Computed values

r2SCAN meta-GGA gives SrSi2 [No. 191] a computed band gap Eg of 0.0 eV. Measurements on SrSi2 (P4132) find a band gap of 0.04 eV (infrared optical conductivity).
HSE06 hybrid DFT gives Na2Zr(OH)6 [R3] a computed band gap Eg of 6.8 eV.
HSE06 hybrid DFT gives Cu2Ga2TeS3 [No. 5] a computed band gap Eg of 1.8 eV.
r2SCAN+rVV10 predicts that Y2Ti3O9 [No. 62] has a computed band gap Eg of 2.8 eV.